BaTeO3 in R3m; DFT-HSE06; theoretical E$_{g}$ 2.6 eV; vs expt.: BaTeO3 (P21/m): band gap = 3.7 eV (powder, diffuse reflectance)